Relaxed structures from a DFT study of Cr on As's site in As2Se3 (P21/c)

They can include metastable forms and reference structures, such as a clean host or a free molecule. Learned potentials proposed many of the starting structures, and made any amorphous part.

A periodic cell (As23CrSe36, charge -2, net moment 3 μB), relaxed in HSE06:
60
Lattice="0 9.9959 0 0.1042 0 12.0943 12.9675 0 0.0064" pbc="T T T"
As 8.028 6.786 0.143
As 12.299 6.808 0.107
As 3.684 6.754 0.155
Se 0.01 8.849 1.167
Se 4.328 8.783 1.221
Se 8.656 8.835 1.189
Se 1.918 1.995 1.383
Se 6.383 2.017 1.447
Se 10.689 2.052 1.516
Se 2.119 5.937 1.813
Se 6.506 5.902 1.844
Se 10.797 5.983 1.83
As 1.542 8.036 2.83
As 10.233 8.079 2.842
As 5.884 7.982 2.876
As 0.667 2.971 3.177
As 5.056 3.019 3.233
As 9.237 3.016 3.198
Se 0.071 0.882 4.174
Se 8.611 0.898 4.202
Se 4.635 0.853 4.455
Se 0.197 7.011 4.571
Se 4.54 6.966 4.606
Se 8.869 7.054 4.568
Se 2.34 3.704 4.765
Se 6.597 3.846 4.829
Se 10.777 3.721 4.886
As 2.893 1.691 5.917
As 7.189 1.727 5.936
As 11.498 1.685 5.906
As 1.607 8.18 6.179
As 5.931 8.212 6.183
As 10.229 8.267 6.186
Se 10.865 6.221 7.243
Se 2.228 6.141 7.251
Se 6.576 6.132 7.314
Se 12.79 2.833 7.498
Se 4.171 2.936 7.569
Se 8.741 2.98 7.558
Se 8.646 9.084 7.812
Se 4.398 9.009 7.862
Se 0.11 9.053 7.876
As 3.808 6.901 8.896
As 8.13 6.937 8.917
As 12.415 6.985 8.912
Cr 11.027 2.158 9.173
As 2.758 1.972 9.291
As 7.308 2.037 9.251
Se 2.147 4.048 10.284
Se 6.658 4.096 10.286
Se 10.881 4.421 10.524
Se 2.443 7.948 10.612
Se 6.741 7.952 10.631
Se 11.07 8.079 10.607
Se 9.096 1.316 10.74
Se 12.774 1.175 10.769
Se 4.411 1.21 10.888
As 0.494 3.124 11.867
As 5.092 3.216 11.972
As 9.44 3.355 12.027

A periodic cell (As23CrSe36, charge +2, net moment 3 μB), relaxed in HSE06:
60
Lattice="0 9.9959 0 0.1042 0 12.0943 12.9675 0 0.0064" pbc="T T T"
As 3.991 6.761 0.215
As 8.345 6.835 0.23
As 12.723 6.695 0.254
Se 0.392 8.821 1.132
Se 4.624 8.845 1.184
Se 9.066 8.885 1.206
Se 1.492 2.285 1.271
Se 6.089 2.206 1.478
Se 10.401 2.263 1.476
Se 2.487 5.994 1.944
Se 6.821 6.047 1.923
Se 11.158 6.007 1.964
As 1.906 8.119 2.873
As 6.196 8.151 2.872
As 10.652 8.165 2.868
As 0.214 3.055 3.182
As 8.987 3.221 3.229
As 4.74 3.173 3.271
Se 12.741 0.849 3.978
Se 8.291 1.053 4.001
Se 4.154 1.027 4.156
Se 0.487 7.116 4.587
Se 4.855 7.125 4.624
Se 9.257 7.258 4.646
Se 1.857 3.787 4.796
Se 10.564 3.66 5.021
Se 6.281 3.88 4.995
As 11.035 1.39 5.577
As 2.551 1.742 5.814
As 6.943 1.751 5.861
As 1.926 8.214 6.218
As 6.197 8.328 6.253
As 10.745 8.266 6.267
Se 2.569 6.14 7.206
Se 11.222 6.17 7.28
Se 7.1 6.354 7.257
Se 3.897 2.859 7.519
Se 12.241 1.919 7.581
Se 8.412 2.841 7.628
Se 9.196 9.249 7.923
Se 0.465 8.999 8.015
Se 4.663 9.022 7.976
As 4.115 6.886 8.906
As 12.817 6.852 8.935
As 8.574 7.137 8.991
Cr 10.357 1.635 9.196
As 2.546 1.786 9.217
As 6.817 1.96 9.279
Se 1.642 3.846 10.039
Se 10.559 3.939 10.089
Se 6.302 4.09 10.208
Se 2.7 7.847 10.628
Se 11.407 7.77 10.68
Se 7.076 8.007 10.677
Se 12.166 0.915 10.827
Se 4.128 1.22 10.948
Se 8.505 1.25 10.917
As 12.999 2.997 11.621
As 4.769 3.308 11.921
As 9.108 3.395 11.902

A periodic cell (As23CrSe36, charge +2, net moment 5 μB), relaxed in HSE06:
60
Lattice="0 9.9959 0 0.1042 0 12.0943 12.9675 0 0.0064" pbc="T T T"
As 4.01 6.772 0.206
As 8.357 6.834 0.223
As 12.77 6.722 0.257
Se 0.409 8.861 1.124
Se 4.655 8.848 1.183
Se 9.076 8.88 1.205
Se 1.474 2.23 1.285
Se 6.067 2.214 1.481
Se 10.371 2.206 1.48
Se 2.5 6.026 1.937
Se 6.832 6.046 1.913
Se 11.195 6.012 1.945
As 6.224 8.15 2.874
As 1.923 8.151 2.873
As 10.661 8.155 2.869
As 0.198 3.042 3.186
As 8.984 3.191 3.236
As 4.727 3.18 3.28
Se 12.738 0.851 4.022
Se 8.29 1.033 4.027
Se 4.153 1.03 4.165
Se 0.511 7.117 4.573
Se 4.875 7.126 4.618
Se 9.275 7.218 4.637
Se 1.847 3.79 4.789
Se 10.555 3.664 5.019
Se 6.29 3.876 4.99
As 11.065 1.419 5.653
As 2.541 1.751 5.815
As 6.919 1.738 5.863
As 1.94 8.205 6.222
As 6.22 8.324 6.25
As 10.766 8.245 6.255
Se 2.586 6.127 7.202
Se 11.238 6.157 7.286
Se 7.119 6.35 7.262
Se 3.877 2.865 7.53
Se 12.212 2.138 7.63
Se 8.37 2.847 7.639
Se 9.215 9.256 7.906
Se 0.449 8.992 7.97
Se 4.684 9.02 7.97
As 4.126 6.886 8.9
As 12.862 6.855 8.915
As 8.592 7.152 8.989
Cr 10.275 1.639 9.184
As 2.533 1.779 9.22
As 6.769 1.966 9.286
Se 1.615 3.814 10.089
Se 10.514 3.923 10.089
Se 6.271 4.096 10.221
Se 12.204 0.891 10.65
Se 2.716 7.859 10.621
Se 11.446 7.782 10.675
Se 7.081 8.002 10.672
Se 8.455 1.229 10.922
Se 4.113 1.212 10.955
As 12.954 2.961 11.656
As 4.736 3.306 11.929
As 9.087 3.361 11.913

A periodic cell (As23CrSe36, charge +2, net moment 1 μB), relaxed in HSE06:
60
Lattice="0 9.9959 0 0.1042 0 12.0943 12.9675 0 0.0064" pbc="T T T"
As 12.759 6.697 0.249
As 4.016 6.779 0.202
As 8.357 6.835 0.216
Se 0.41 8.824 1.128
Se 4.646 8.858 1.184
Se 9.072 8.88 1.201
Se 1.437 2.338 1.273
Se 6.081 2.223 1.484
Se 10.372 2.245 1.507
Se 2.51 6.007 1.927
Se 6.832 6.045 1.908
Se 11.174 5.994 1.94
As 1.929 8.127 2.868
As 6.218 8.145 2.867
As 10.671 8.149 2.85
As 0.162 3.08 3.2
As 4.74 3.179 3.292
As 8.956 3.22 3.253
Se 12.713 0.859 3.975
Se 8.274 1.048 4.024
Se 4.169 1.029 4.171
Se 0.508 7.109 4.573
Se 4.877 7.114 4.614
Se 9.282 7.238 4.638
Se 1.834 3.8 4.805
Se 10.533 3.664 5.045
Se 6.295 3.879 5.013
As 11.017 1.389 5.592
As 2.537 1.75 5.806
As 6.927 1.741 5.886
As 1.941 8.211 6.201
As 6.218 8.33 6.235
As 10.767 8.254 6.256
Se 2.595 6.147 7.2
Se 11.24 6.164 7.282
Se 7.119 6.36 7.252
Se 3.869 2.861 7.529
Se 12.229 1.92 7.594
Se 8.412 2.84 7.648
Se 9.211 9.265 7.915
Se 0.472 8.996 7.993
Se 4.682 9.029 7.954
As 4.138 6.898 8.899
As 12.838 6.853 8.932
As 8.582 7.157 8.987
Cr 10.351 1.617 9.216
As 2.532 1.766 9.22
As 6.804 1.972 9.288
Se 1.571 3.826 9.989
Se 10.585 3.911 10.134
Se 6.296 4.105 10.208
Se 2.721 7.862 10.617
Se 11.43 7.759 10.674
Se 7.079 8.014 10.667
Se 12.128 0.868 10.828
Se 8.485 1.239 10.931
Se 4.123 1.238 10.958
As 12.945 2.959 11.582
As 4.763 3.329 11.923
As 9.085 3.371 11.935

A periodic cell (As23CrSe36, charge +2, net moment 1 μB), relaxed in DD-RSH-CAM:
60
Lattice="0 9.9959 0 0.1042 0 12.0943 12.9675 0 0.0064" pbc="T T T"
As 12.696 6.716 0.236
As 3.945 6.802 0.183
As 8.294 6.846 0.201
Se 0.349 8.832 1.138
Se 4.581 8.866 1.189
Se 8.996 8.881 1.212
Se 1.513 2.332 1.273
Se 6.132 2.224 1.496
Se 10.424 2.226 1.516
Se 2.44 5.992 1.895
Se 6.759 6.03 1.873
Se 11.12 6 1.931
As 10.604 8.149 2.848
As 1.873 8.107 2.858
As 6.154 8.123 2.855
As 0.242 3.071 3.191
As 4.788 3.179 3.301
As 9.011 3.219 3.266
Se 12.78 0.855 3.972
Se 8.309 1.045 4.019
Se 4.229 1.024 4.183
Se 0.459 7.074 4.563
Se 4.824 7.082 4.605
Se 9.228 7.225 4.637
Se 1.895 3.782 4.814
Se 10.601 3.64 5.045
Se 6.339 3.882 5.024
As 11.077 1.365 5.582
As 2.592 1.739 5.821
As 6.98 1.747 5.89
As 1.888 8.186 6.183
As 10.727 8.242 6.242
As 6.156 8.326 6.209
Se 2.54 6.136 7.207
Se 7.073 6.377 7.248
Se 11.174 6.155 7.287
Se 3.913 2.872 7.537
Se 12.299 1.862 7.584
Se 8.469 2.853 7.645
Se 4.627 9.044 7.927
Se 9.19 9.276 7.909
Se 0.437 8.988 7.988
As 4.075 6.925 8.895
As 12.76 6.851 8.938
As 8.531 7.174 8.983
Cr 10.395 1.594 9.234
As 2.59 1.776 9.24
As 6.861 1.994 9.287
Se 1.612 3.831 9.993
Se 10.667 3.912 10.167
Se 6.363 4.12 10.223
Se 2.667 7.912 10.606
Se 11.358 7.783 10.667
Se 7.03 8.045 10.656
Se 12.214 0.846 10.845
Se 4.187 1.279 10.977
Se 8.512 1.252 10.956
As 12.987 2.961 11.58
As 4.828 3.369 11.947
As 9.149 3.375 11.957

A periodic cell (As23CrSe36, charge +1, net moment 2 μB), relaxed in DD-RSH-CAM:
60
Lattice="0 9.9959 0 0.1042 0 12.0943 12.9675 0 0.0064" pbc="T T T"
As 3.754 6.768 0.151
As 8.118 6.783 0.16
As 12.455 6.787 0.152
Se 0.094 8.856 1.138
Se 4.418 8.799 1.199
Se 8.774 8.807 1.209
Se 1.755 2.045 1.346
Se 6.297 2.013 1.492
Se 10.632 2.108 1.494
Se 6.583 5.944 1.84
Se 2.209 5.983 1.842
Se 10.935 5.95 1.853
As 1.642 8.091 2.829
As 5.98 8.023 2.859
As 10.358 8.044 2.855
As 0.512 3.041 3.181
As 9.206 3.039 3.239
As 4.985 3.023 3.275
Se 8.604 0.897 4.152
Se 12.966 0.913 4.172
Se 4.405 0.92 4.273
Se 0.284 7.045 4.552
Se 4.629 7 4.595
Se 8.991 7.016 4.584
Se 2.181 3.774 4.774
Se 6.574 3.775 4.928
Se 10.725 3.706 4.979
As 11.365 1.58 5.852
As 7.185 1.68 5.913
As 2.801 1.768 5.888
As 1.682 8.197 6.18
As 6.011 8.201 6.196
As 10.409 8.173 6.183
Se 2.312 6.155 7.228
Se 6.734 6.207 7.273
Se 11.005 6.152 7.282
Se 4.173 2.944 7.533
Se 12.568 2.669 7.646
Se 8.595 2.969 7.62
Se 0.182 9.036 7.895
Se 4.487 9.012 7.892
Se 8.882 9.101 7.854
As 3.868 6.924 8.895
As 8.28 7.028 8.927
As 12.57 6.955 8.929
As 2.821 1.906 9.244
Cr 10.646 2.151 9.213
As 7.092 1.989 9.285
Se 2.108 3.98 10.227
Se 6.55 4.065 10.31
Se 10.632 4.298 10.351
Se 12.614 1.322 10.535
Se 2.506 7.963 10.611
Se 6.859 7.994 10.637
Se 11.173 7.976 10.629
Se 8.884 1.287 10.827
Se 4.405 1.19 10.91
As 0.457 3.221 11.82
As 5 3.219 11.998
As 9.286 3.356 12.064

A periodic cell (As23CrSe36, net moment 3 μB), relaxed in DD-RSH-CAM:
60
Lattice="0 9.9959 0 0.1042 0 12.0943 12.9675 0 0.0064" pbc="T T T"
As 3.752 6.748 0.154
As 8.117 6.761 0.161
As 12.439 6.796 0.151
Se 4.421 8.786 1.184
Se 8.752 8.812 1.178
Se 0.098 8.859 1.153
Se 1.837 2.048 1.419
Se 6.268 1.977 1.472
Se 10.631 2.08 1.518
Se 6.586 5.934 1.849
Se 2.204 5.977 1.851
Se 10.929 5.974 1.866
As 5.981 8.024 2.85
As 1.639 8.09 2.839
As 10.329 8.075 2.844
As 4.905 2.986 3.229
As 9.168 3.049 3.195
As 0.556 3.062 3.194
Se 8.567 0.921 4.148
Se 12.945 0.964 4.195
Se 4.332 0.902 4.266
Se 4.617 7.009 4.58
Se 0.267 7.063 4.561
Se 8.97 7.052 4.577
Se 2.213 3.799 4.793
Se 6.462 3.779 4.892
Se 10.677 3.773 4.906
As 7.133 1.719 5.896
As 11.375 1.715 5.888
As 2.746 1.774 5.906
As 1.655 8.227 6.193
As 6.001 8.194 6.195
As 10.373 8.215 6.189
Se 2.292 6.175 7.224
Se 10.993 6.176 7.243
Se 6.702 6.178 7.25
Se 12.66 2.836 7.553
Se 4.122 2.92 7.558
Se 8.577 2.935 7.553
Se 0.164 9.048 7.919
Se 4.488 9.005 7.899
Se 8.823 9.067 7.868
As 3.861 6.911 8.89
As 12.545 6.946 8.918
As 8.257 6.973 8.91
Cr 10.989 2.127 9.237
As 2.709 1.944 9.272
As 7.191 1.921 9.262
Se 2.123 4.033 10.266
Se 6.585 3.983 10.288
Se 10.767 4.266 10.372
Se 2.503 7.946 10.613
Se 6.845 7.943 10.628
Se 11.157 7.974 10.622
Se 9.05 1.243 10.724
Se 12.681 1.267 10.839
Se 4.32 1.167 10.898
As 0.508 3.226 11.904
As 4.995 3.181 11.957
As 9.351 3.283 12.01

A periodic cell (As23CrSe36, charge -1, net moment 4 μB), relaxed in DD-RSH-CAM:
60
Lattice="0 9.9959 0 0.1042 0 12.0943 12.9675 0 0.0064" pbc="T T T"
As 12.339 6.782 0.116
As 3.721 6.742 0.151
As 8.114 6.788 0.164
Se 0.057 8.828 1.157
Se 4.369 8.783 1.193
Se 8.716 8.846 1.197
Se 1.925 2.039 1.41
Se 6.274 1.982 1.468
Se 10.671 2.057 1.51
Se 2.168 5.942 1.824
Se 6.571 5.953 1.844
Se 10.841 5.993 1.856
As 1.579 8.041 2.837
As 5.943 8.032 2.85
As 10.291 8.093 2.86
As 0.612 3.025 3.153
As 4.922 2.979 3.237
As 9.236 3.026 3.194
Se 0.041 0.928 4.148
Se 8.6 0.918 4.18
Se 4.359 0.899 4.277
Se 0.222 7.015 4.569
Se 4.602 7.001 4.589
Se 8.925 7.055 4.584
Se 2.238 3.795 4.774
Se 10.759 3.735 4.894
Se 6.492 3.783 4.888
As 7.181 1.745 5.923
As 11.485 1.691 5.898
As 2.744 1.775 5.902
As 1.613 8.189 6.189
As 5.98 8.19 6.207
As 10.328 8.221 6.194
Se 2.25 6.147 7.242
Se 6.678 6.176 7.271
Se 10.936 6.179 7.255
Se 12.774 2.836 7.499
Se 4.12 2.923 7.544
Se 8.629 2.971 7.557
Se 4.446 9 7.893
Se 0.129 9.052 7.894
Se 8.793 9.082 7.875
As 3.824 6.905 8.891
As 8.239 6.987 8.924
As 12.477 6.969 8.927
Cr 11.036 2.101 9.209
As 2.705 1.939 9.261
As 7.236 1.968 9.274
Se 2.135 4.024 10.252
Se 6.602 4.024 10.309
Se 10.791 4.409 10.486
Se 2.473 7.945 10.614
Se 6.822 7.962 10.635
Se 11.121 8.067 10.611
Se 12.807 1.159 10.82
Se 9.043 1.291 10.762
Se 4.351 1.173 10.872
As 0.51 3.128 11.87
As 4.996 3.182 11.951
As 9.396 3.347 12.024

A periodic cell (As23CrSe36, charge -2, net moment 3 μB), relaxed in DD-RSH-CAM:
60
Lattice="0 9.9959 0 0.1042 0 12.0943 12.9675 0 0.0064" pbc="T T T"
As 12.342 6.793 0.137
As 3.632 6.71 0.177
As 8.1 6.815 0.177
Se 4.333 8.781 1.167
Se 8.705 8.883 1.187
Se 12.919 8.878 1.172
Se 2.039 1.952 1.291
Se 6.261 1.978 1.46
Se 10.662 1.991 1.534
Se 2.067 5.978 1.809
Se 6.555 5.976 1.853
Se 10.815 6.009 1.864
As 5.902 8.067 2.828
As 10.293 8.132 2.848
As 1.508 8.228 2.851
As 0.639 2.72 3.11
As 4.889 2.957 3.221
As 9.332 2.988 3.288
Se 0.286 0.62 4.131
Se 4.365 0.881 4.281
Se 8.652 0.92 4.311
Se 4.559 7.044 4.573
Se 0.204 7.088 4.561
Se 8.923 7.094 4.58
Se 2.197 3.736 4.695
Se 6.468 3.81 4.843
Se 10.9 3.668 4.954
As 2.719 1.774 5.889
As 7.143 1.818 5.956
As 11.507 1.718 6.226
As 1.599 8.242 6.177
As 5.947 8.216 6.197
As 10.313 8.262 6.195
Se 2.224 6.173 7.204
Se 10.928 6.214 7.241
Se 6.649 6.2 7.255
Se 4.112 2.967 7.508
Se 12.911 3.001 7.606
Se 8.533 3.086 7.57
Se 4.415 9.007 7.895
Se 0.124 9.075 7.907
Se 8.762 9.099 7.876
As 3.783 6.906 8.882
As 8.21 7.002 8.916
As 12.462 6.99 8.927
As 2.706 1.962 9.21
Cr 11.104 2.2 9.177
As 7.209 2.045 9.292
Se 2.196 4.043 10.252
Se 6.581 4.064 10.371
Se 10.79 4.441 10.569
Se 2.43 7.936 10.603
Se 6.799 7.966 10.637
Se 11.101 8.064 10.617
Se 9.091 1.317 10.687
Se 4.378 1.18 10.808
Se 12.817 1.18 10.794
As 0.597 3.12 11.872
As 4.941 3.166 11.971
As 9.404 3.308 12.059

A periodic cell (As23CrSe36, charge +3), relaxed in DD-RSH-CAM with forces of up to 0.11 eV/Å left:
60
Lattice="0 9.9959 0 0.1042 0 12.0943 12.9675 0 0.0064" pbc="T T T"
As 3.911 6.761 0.172
As 8.251 6.771 0.19
As 12.692 6.758 0.22
Se 4.595 8.829 1.148
Se 8.922 8.823 1.181
Se 0.303 8.879 1.162
Se 6.123 2.091 1.485
Se 10.457 2.125 1.517
Se 1.657 2.259 1.451
Se 2.417 6.011 1.916
Se 6.75 5.981 1.907
Se 11.123 5.976 1.895
As 10.536 8.103 2.826
As 1.862 8.135 2.853
As 6.138 8.092 2.853
As 4.715 3.119 3.185
As 8.958 3.145 3.171
As 0.24 3.1 3.26
Se 8.326 0.987 4.037
Se 12.66 0.926 4.104
Se 4.088 1.007 4.144
Se 0.44 7.134 4.548
Se 4.73 7.119 4.572
Se 9.168 7.146 4.612
Se 1.877 3.826 4.868
Se 6.266 3.848 4.879
Se 10.482 3.777 4.93
As 10.927 1.542 5.673
As 6.885 1.737 5.819
As 2.55 1.764 5.853
As 1.866 8.198 6.217
As 6.156 8.2 6.24
As 10.6 8.172 6.289
Se 2.492 6.126 7.225
Se 6.818 6.144 7.249
Se 11.232 6.099 7.275
Se 3.953 2.835 7.538
Se 8.375 2.847 7.464
Se 12.273 2.278 7.576
Se 4.645 8.995 7.946
Se 8.999 8.996 7.912
Se 0.393 8.992 7.958
As 4.03 6.897 8.924
As 8.38 6.907 8.917
As 12.828 6.856 8.923
As 7.027 1.849 9.2
As 2.562 1.889 9.285
Cr 10.919 2.166 9.42
Se 6.456 3.939 10.191
Se 1.926 4.006 10.199
Se 10.609 4.253 10.328
Se 8.988 1.19 10.595
Se 11.369 7.801 10.643
Se 2.634 7.933 10.622
Se 6.977 7.904 10.628
Se 4.149 1.167 10.944
Se 12.448 1.257 10.876
As 4.878 3.227 11.895
As 0.346 3.276 11.862
As 9.174 3.198 11.956

A periodic cell (As23CrSe36, charge +3, net moment 2 μB), relaxed in DD-RSH-CAM:
60
Lattice="0 9.9959 0 0.1042 0 12.0943 12.9675 0 0.0064" pbc="T T T"
As 3.866 6.724 0.169
As 12.566 6.676 0.216
As 8.277 6.774 0.232
Se 0.258 8.785 1.123
Se 8.928 8.831 1.226
Se 1.659 2.141 1.304
Se 4.453 8.781 1.259
Se 10.484 2.171 1.41
Se 6.168 2.098 1.47
Se 2.346 5.914 1.871
Se 6.707 5.967 1.887
Se 11.041 5.954 1.949
As 1.824 8.051 2.791
As 6.109 8.052 2.883
As 10.535 8.107 2.865
As 0.368 3.08 3.129
As 9.04 3.074 3.205
As 4.849 3.095 3.255
Se 12.836 0.912 4.003
Se 8.44 0.923 4.072
Se 4.259 0.982 4.214
Se 4.762 7.057 4.643
Se 0.446 7.154 4.606
Se 9.134 7.189 4.641
Se 2 3.808 4.77
Se 10.599 3.692 4.945
Se 6.467 3.807 4.923
As 11.166 1.476 5.618
As 2.642 1.779 5.838
As 7.048 1.695 5.883
As 6.132 8.288 6.236
As 10.59 8.283 6.233
As 1.873 8.231 6.251
Se 2.457 6.149 7.241
Se 11.096 6.209 7.296
Se 6.971 6.306 7.285
Se 3.994 2.9 7.528
Se 12.372 2.165 7.573
Se 8.477 2.9 7.607
Se 9.062 9.266 7.887
Se 0.35 9.03 8.002
Se 4.611 9.022 7.955
As 4.03 6.901 8.913
As 8.493 7.149 8.939
As 12.675 6.907 8.97
As 2.657 1.83 9.237
Cr 10.447 1.837 9.191
As 6.897 1.99 9.265
Se 1.797 3.902 10.094
Se 10.538 4.105 10.146
Se 6.39 4.095 10.241
Se 2.618 7.891 10.622
Se 12.36 1.144 10.736
Se 6.992 7.932 10.698
Se 11.257 7.861 10.695
Se 4.256 1.209 10.923
Se 8.613 1.269 10.879
As 0.25 3.184 11.791
As 4.867 3.273 11.948
As 9.151 3.393 11.947

A periodic cell (As23CrSe36, charge +3, net moment 2 μB), relaxed in DD-RSH-CAM:
60
Lattice="0 9.9959 0 0.1042 0 12.0943 12.9675 0 0.0064" pbc="T T T"
As 3.788 6.72 0.2
As 8.105 6.72 0.192
As 12.428 6.721 0.158
Se 0.025 8.79 1.213
Se 4.428 8.78 1.211
Se 8.763 8.767 1.219
Se 1.844 2.084 1.359
Se 6.264 2.014 1.486
Se 10.648 2.128 1.454
Se 6.568 5.922 1.882
Se 10.914 5.881 1.864
Se 2.199 5.957 1.867
As 10.371 7.999 2.821
As 1.669 8.072 2.848
As 5.991 8.026 2.877
As 0.514 3.077 3.132
As 9.181 3.035 3.206
As 4.961 3.043 3.262
Se 8.62 0.881 4.111
Se 12.958 0.916 4.051
Se 4.316 0.953 4.244
Se 4.585 7.042 4.603
Se 0.286 7.11 4.606
Se 9.005 7.093 4.648
Se 2.099 3.822 4.795
Se 6.6 3.745 4.909
Se 10.727 3.726 4.924
As 11.335 1.555 5.699
As 7.238 1.661 5.906
As 2.723 1.796 5.859
As 10.427 8.234 6.241
As 1.706 8.272 6.21
As 5.955 8.267 6.189
Se 2.313 6.214 7.26
Se 11.061 6.19 7.279
Se 6.596 6.251 7.317
Se 12.639 2.52 7.481
Se 4.101 2.906 7.529
Se 8.657 2.93 7.599
Se 4.454 9.111 7.895
Se 8.843 9.084 7.889
Se 0.216 9.103 7.962
As 3.9 7.005 8.882
As 8.237 7.001 8.926
As 12.591 6.99 8.953
Cr 10.795 2.091 9.179
As 7.168 1.939 9.266
As 2.725 1.969 9.282
Se 2.068 4.064 10.22
Se 6.574 4.012 10.278
Se 10.71 4.271 10.293
Se 12.669 1.288 10.692
Se 2.518 7.914 10.683
Se 6.841 7.938 10.676
Se 11.145 7.941 10.66
Se 8.992 1.272 10.784
Se 4.323 1.182 10.895
As 0.513 3.261 11.879
As 4.992 3.212 11.958
As 9.323 3.354 12.001

A periodic cell (As23CrSe36, charge -2, net moment 3 μB), relaxed in DD-RSH-CAM:
60
Lattice="0 9.9959 0 0.1042 0 12.0943 12.9675 0 0.0064" pbc="T T T"
As 8.029 6.789 0.144
As 12.298 6.805 0.106
As 3.689 6.751 0.153
Se 0.018 8.838 1.175
Se 4.327 8.78 1.222
Se 8.655 8.838 1.192
Se 1.957 2.003 1.401
Se 6.379 2.008 1.448
Se 10.677 2.046 1.512
Se 2.121 5.94 1.812
Se 6.508 5.908 1.845
Se 10.8 5.993 1.839
As 1.545 8.032 2.844
As 10.231 8.085 2.849
As 5.883 7.984 2.878
As 0.685 2.987 3.17
As 5.042 3.024 3.223
As 9.229 3.016 3.193
Se 0.068 0.902 4.161
Se 8.604 0.897 4.2
Se 4.624 0.86 4.438
Se 0.198 6.999 4.579
Se 4.54 6.968 4.608
Se 8.869 7.052 4.575
Se 2.348 3.711 4.767
Se 6.587 3.84 4.825
Se 10.776 3.729 4.873
As 2.889 1.695 5.917
As 7.179 1.726 5.932
As 11.498 1.69 5.892
As 1.606 8.173 6.186
As 5.927 8.213 6.189
As 10.232 8.267 6.188
Se 10.861 6.219 7.246
Se 2.227 6.132 7.257
Se 6.576 6.133 7.314
Se 12.798 2.838 7.476
Se 8.712 3 7.544
Se 4.172 2.938 7.567
Se 8.648 9.087 7.81
Se 4.396 9.011 7.868
Se 0.113 9.052 7.882
As 3.809 6.899 8.898
As 8.129 6.938 8.918
As 12.416 6.98 8.911
As 7.288 2.035 9.236
Cr 11.034 2.128 9.169
As 2.757 1.965 9.287
Se 2.148 4.04 10.277
Se 6.651 4.092 10.28
Se 10.891 4.411 10.532
Se 2.446 7.951 10.615
Se 6.743 7.96 10.632
Se 11.079 8.085 10.602
Se 9.067 1.319 10.741
Se 12.808 1.167 10.793
Se 4.408 1.208 10.887
As 0.518 3.111 11.883
As 5.091 3.211 11.971
As 9.435 3.359 12.025

A periodic cell (As23CrSe36, charge +2, net moment 3 μB), relaxed in DD-RSH-CAM:
60
Lattice="0 9.9959 0 0.1042 0 12.0943 12.9675 0 0.0064" pbc="T T T"
As 3.996 6.766 0.217
As 8.35 6.844 0.231
As 12.729 6.699 0.253
Se 0.394 8.829 1.133
Se 4.624 8.852 1.189
Se 9.064 8.894 1.209
Se 1.51 2.292 1.273
Se 6.086 2.21 1.48
Se 10.396 2.254 1.478
Se 2.493 5.99 1.941
Se 6.827 6.054 1.923
Se 11.163 6.002 1.96
As 1.908 8.116 2.87
As 6.197 8.153 2.874
As 10.655 8.161 2.864
As 0.208 3.061 3.168
As 8.989 3.224 3.228
As 4.735 3.175 3.271
Se 12.746 0.854 3.959
Se 8.287 1.057 4.003
Se 4.16 1.023 4.151
Se 0.492 7.108 4.584
Se 4.856 7.121 4.623
Se 9.261 7.249 4.644
Se 1.843 3.787 4.796
Se 10.569 3.667 5.015
Se 6.285 3.881 4.995
As 11.05 1.395 5.574
As 2.553 1.744 5.806
As 6.934 1.746 5.862
As 1.922 8.208 6.217
As 6.203 8.324 6.249
As 10.744 8.262 6.268
Se 2.572 6.139 7.21
Se 11.225 6.166 7.286
Se 7.088 6.344 7.261
Se 3.894 2.861 7.516
Se 12.262 1.937 7.561
Se 8.41 2.843 7.626
Se 9.188 9.244 7.925
Se 0.458 8.992 8.011
Se 4.665 9.014 7.972
As 12.816 6.849 8.943
As 4.114 6.883 8.914
As 8.568 7.129 8.989
Cr 10.356 1.621 9.206
As 2.547 1.779 9.211
As 6.807 1.968 9.273
Se 1.631 3.829 10.038
Se 10.559 3.945 10.107
Se 6.287 4.094 10.199
Se 2.704 7.855 10.633
Se 11.406 7.78 10.683
Se 7.074 8.005 10.673
Se 12.186 0.899 10.846
Se 4.13 1.227 10.947
Se 8.484 1.254 10.93
As 12.991 2.989 11.633
As 4.767 3.316 11.922
As 9.101 3.403 11.91

A periodic cell (As23CrSe36, charge +2, net moment 5 μB), relaxed in DD-RSH-CAM:
60
Lattice="0 9.9959 0 0.1042 0 12.0943 12.9675 0 0.0064" pbc="T T T"
As 4.01 6.772 0.207
As 8.358 6.833 0.227
As 12.772 6.718 0.259
Se 0.409 8.857 1.128
Se 4.655 8.848 1.185
Se 9.074 8.88 1.206
Se 1.487 2.235 1.285
Se 6.062 2.214 1.482
Se 10.369 2.204 1.476
Se 2.503 6.026 1.939
Se 6.832 6.049 1.917
Se 11.197 6.011 1.947
As 1.923 8.15 2.875
As 6.224 8.152 2.877
As 10.66 8.155 2.868
As 0.206 3.047 3.18
As 8.982 3.192 3.229
As 4.72 3.182 3.276
Se 12.741 0.858 4.014
Se 8.288 1.036 4.025
Se 4.15 1.032 4.163
Se 0.512 7.116 4.575
Se 4.874 7.125 4.619
Se 9.277 7.22 4.639
Se 1.848 3.794 4.789
Se 10.554 3.667 5.008
Se 6.286 3.877 4.986
As 11.069 1.425 5.644
As 2.537 1.753 5.813
As 6.913 1.739 5.857
As 1.939 8.201 6.228
As 10.77 8.241 6.257
As 6.219 8.32 6.252
Se 2.589 6.123 7.203
Se 11.237 6.152 7.286
Se 7.118 6.345 7.261
Se 3.875 2.865 7.527
Se 12.226 2.137 7.612
Se 8.363 2.853 7.635
Se 9.21 9.249 7.905
Se 0.448 8.985 7.976
Se 4.685 9.018 7.972
As 12.861 6.847 8.916
As 4.126 6.884 8.902
As 8.59 7.144 8.99
Cr 10.281 1.643 9.192
As 2.532 1.779 9.219
As 6.763 1.971 9.283
Se 1.617 3.816 10.083
Se 10.515 3.947 10.103
Se 6.264 4.099 10.218
Se 2.716 7.859 10.622
Se 12.228 0.885 10.673
Se 11.446 7.774 10.676
Se 7.081 7.996 10.672
Se 8.434 1.227 10.935
Se 4.115 1.211 10.952
As 12.961 2.963 11.656
As 4.735 3.305 11.927
As 9.081 3.364 11.911
